Computed values

CuMgAsSe4 (space group I-4) | r2SCAN+rVV10 | volume 23.8 Å³ per atom
Ba(SeH)2 (space group P-1) | r2SCAN+rVV10 | volume 25.5 Å³ per atom
PbBiAlTe4 (space group P-3m1) | r2SCAN+rVV10 | volume 34.8 Å³ per atom
NaTi3N4 (space group Cmmm) | r2SCAN meta-GGA | volume 9.8 Å³ per atom
ReTc3 (space group Pm-3m) | r2SCAN meta-GGA | volume 14.4 Å³ per atom
Th2Pd (space group I4/mcm) | rev-vdW-DF2 | volume 26.2 Å³ per atom; vs expt.: volume 26.55 Å³/atom (diffraction)
Sr(BF4)2 (space group I4/m) | r2SCAN meta-GGA | volume 15.9 Å³ per atom; vs expt.: Sr(BF4)2 (Pbca): volume 14.03 Å³/atom (296 K, diffraction)
TaOs (space group Pm-3m) | r2SCAN meta-GGA | volume 15.9 Å³ per atom